Simulation summary

1. Li$_2$AgIn (space group F-43m): PBE volume 18.0 Å³ per atom; vs lab value: volume = 17.74 Å³/atom (diffraction)
2. stannite Cu$_2$ZnGeTe$_4$, +1% (100) biaxial strain: PBE+D3(BJ) volume 27.5 Å³ per atom
3. HgSiO3 (space group R32): r2SCAN volume 10.7 Å³ per atom
4. Ag$_2$MnSiO$_4$ (space group P-3m1), +4.5% (0001) biaxial strain: PBE+D3(BJ) volume 13.7 Å³ per atom